Calculated properties

Q: What does PBE-D4 give for SiO2 (AFI) at T = 370 K and p = 3 bar (N2 containing 10% SF6)?
A: The separation selectivity is 439.

Task: estimate the DD-r2SCANH with spin-orbit coupling result for Cs2LiScBr6 in R-3m.
Answer: computed bandgap energy 5.79 eV

Task: estimate the r²SCAN result for HoTcSi in Pnma.
Answer: ΔHf -0.67 eV/atom

Q: What does r²SCAN give for Eu2Ni3Sb4 in P-4m2?
A: The average volume per atom is 22.3 A^3/atom.

Q: What does r2SCAN, with faces that a learned potential relaxed and DFT didn't give for Li3LaAs2 in P-3m1 (face: (0 0 1))?
A: The energy of formation of a 5 nm nanocrystal based on surface slabs optimised with an ML potential instead of DFT is -1.056 eV/atom.

Q: What does r²SCAN give for CoP2 in Pnnm?
A: The average volume per atom is 13.0 A^3/atom.

Q: What does r²SCAN give for BaMgH4 in Cmcm?
A: The computed bandgap energy is 2.82 eV.

Q: What does r²SCAN give for Ac3Au2Si2 in Immm?
A: The net magnetic moment μ is 0.00 μ_B/atom.

Q: What does GGA-PBE give for CsRh2Se2 in I4/mmm?
A: The average volume per atom is 24.7 A^3/atom.

Q: What does r²SCAN give for Si:B (2 B added, 3 Si removed, charge −2, geometry 633730)?
A: The relative energy (starting structure = 0) is -0.25 eV.

Q: What does evGW0 give for Mg7O6(OH)2 in P-3m1?
A: The computed bandgap energy is 8.19 eV.

Q: What does r²SCAN give for CuMgF4 in Cmmm?
A: The mass density is 4.00 g/cm³, the decomposition energy (negative if stable) is 48 meV/atom and the E_coh is 4.31 eV/atom.

Task: estimate the r²SCAN result for scheelite-type KTcO4 in I41/a.
Answer: ΔHf -1.85 eV/atom
When it is measured, the formation enthalpy is -1035.1 kJ/mol (298 K).

Q: What does r2SCAN+rVV10 give for AgZn2GaSe4 in I-42m?
A: The net magnetic moment μ is 0.00 μ_B/atom.

Q: What does r²SCAN give for SmVO4 in I41/amd?
A: The average volume per atom is 14.1 A^3/atom.
Measurements on it find a volume of 13.89 Å³/atom (diffraction).

Task: estimate the GGA-PBE result for L12 Pt3Al.
Answer: computed bandgap energy 0.00 eV

Q: What does r2SCAN+rVV10 give for an InSbO4(011) slab in P21/c?
A: The IE (semilocal DFT) is 8.09 eV and the electron affinity (semilocal DFT) is 6.37 eV.

Task: estimate the r2SCAN+rVV10 result for the (101) surface of LaScSe3 in Pnma.
Answer: surface energy γ 0.78 J/m2

Q: What does PET-MAD (on structures that it relaxed, not DFT) give for a ThCoGe(010) slab in Pnma?
A: The dissociative adsorption barrier of gas-phase NH3 (MLIP, on MLIP-relaxed structures) is 0.00 eV and the MLIP activation barrier Ea for dissociation of adsorbed NH3 at MLIP-optimized geometries is 0.92 eV.

Task: estimate the HSE (33% exact exchange) defect energies in mass action result for ZnSe, doped with 10^20.7 cm⁻³ N, grown at 600 °C with anion share 0.04 and 10^0 bar of hydrogen, annealed at 600 °C.
Answer: log₁₀ of the free-hole density nh in cm⁻³ 18.80

Task: estimate the HSE result for Rb2PdBr4 in P4/mmm.
Answer: computed smallest direct band-gap energy Eg,dir 2.67 eV

Task: estimate the HSE result for Li2Ce4N4S3 in R-3m.
Answer: computed bandgap energy 2.06 eV

Q: What does HSE give for TlOCl in R-3m?
A: The computed bandgap energy is 1.90 eV.

Q: What does r²SCAN give for RbAu4Sn5 in I-4?
A: The ΔHf is -0.13 eV/atom.